Volume, by material and method

CsCuS4 (P212121): lab: 25.62 Å³/atom (diffraction) | calculated: r2SCAN+rVV10 25.47 Å³/atom; r2SCAN meta-GGA 26.77 Å³/atom; HSEsol 25.85 Å³/atom; HSE06 hybrid DFT 27.92 Å³/atom
Mn2V2O7 (C2/m): lab: 12.85 Å³/atom (diffraction) | calculated: CHGNet 0.3.0 (machine-learned potential) 13.33 Å³/atom; AM05 12.15 Å³/atom; DFT-LDA 11.53 Å³/atom; DFT (PBEsol) 12.02 Å³/atom; r2SCAN meta-GGA 12.39 Å³/atom; PET-OMat-S (machine-learned potential) 13.33 Å³/atom; MACE-MPA-0 (machine-learned potential) 13.51 Å³/atom
C8H18N2O4 (P-1): lab: 8.17 Å³/atom (150 K, diffraction) | calculated: r2SCAN+rVV10 7.65 Å³/atom
C6H6BFO2 (P21/c): lab: 10.13 Å³/atom (294 K, diffraction) | calculated: r2SCAN+rVV10 9.14 Å³/atom; rVV10 9.381 Å³/atom; r2SCAN+D3(BJ) 9.293 Å³/atom; HSE06+D3 9.618 Å³/atom